Compound; Space group; Case; experimental value; Functional; Remark; Result
Zr2Cu; I4/mcm; -; Zr2Cu (I4/mmm): formation enthalpy = -32.85 kJ/mol (high-temperature calorimetry); PET-OMat-S (machine-learned potential); -; ΔEf -0.12 eV per atom
Zr2WSiO8; R3m; -; -; r²SCAN+rVV10; doubtful: it includes the strain energy of another functional's geometry; ΔEf -2.72 eV per atom
PdSeS; P21/c; -; -; rVV10; -; "a 5.729 Å; lattice constant b 5.825 Å; c-axis lattice parameter 7.659 Å; density ρ 5.654 g/cc; mean NN distance 2.324 Å; lattice parameter β (conventional cell) 91.87 deg"
GaAlBN3; P3m1; at 9 GPa; -; LAK; -; hole eff. mass (directional harmonic avg.) 0.611 mₑ
alpha-sodium molybdate; -; +1.5% biaxial strain in the (111) plane, other dimensions held; unstrained Na2MoO4 (Fd-3m): optical gap = 4.57 eV (absorption edge from [F(R)hv]^2 plot, UV-Vis diffuse reflectance); PBE0@PBE; -; calculated Eg^dir 6.903 eV
Sn2S3Se; Ima2; +0.5% biaxial strain in the (001) plane; -; GGA-PBE; -; "maximum distance from Sn to its first-shell neighbors 2.726 Å; εzz (z normal to the (001) plane) -0.243 %"
CdBeF4; Cmmm; -; -; GGA-PBEsol; -; "density ρ 4.939 g/cc; mean NN distance 1.821 Å; a 6.505 Å; lattice constant b 6.720 Å; c-axis lattice parameter 3.037 Å; average distance from the Be site to its 6 nearest neighbors 1.826 Å"
ferrous iodide; -; 2D sheet; -; PW91; -; calculated band gap 0.00 eV
gallium(III) phosphide; R-3m; -; -; r²SCAN; -; total energy per atom referenced to the zinc-blende (B3) structure 149.9 meV per atom
AlSbP2Cl2; P2/m; -; -; GGA-PBEsol; -; ΔEf -0.33 eV per atom
Pb2ZrSnO6; Pmm2; -; -; MACE-MPA-0 (machine-learned potential); -; ΔEf -2.05 eV per atom
zirconium titanate; I-4m2; -; -; DFT-LDA; -; cell volume per atom 12.4 Å^3/atom
Sc4Al3N7; R-3m; R-3m order with 29% unlike pairs; -; MACE-MPA-0 (machine-learned potential); -; cell volume per atom 10.2 Å^3/atom
KBiTi2O6; P4/mmm; -; -; r²SCAN; -; cell volume per atom 11.9 Å^3/atom
Ni4AgAuSn2; P4/mmm; +0.75% biaxial strain in the (001) plane; -; GGA-PBE; -; εzz (z normal to the (001) plane) -1.349 %
Sc3Co2Ge3; Cmcm; +2% biaxial strain in the (001) plane; -; GGA-PBEsol; -; "average DOS within approximately ±0.4 eV of the Fermi level 0.690 states/eV per atom; E_strained − E_unstrained 8.504 meV per atom; average in-plane stress (tensile positive) 4.227 GPa"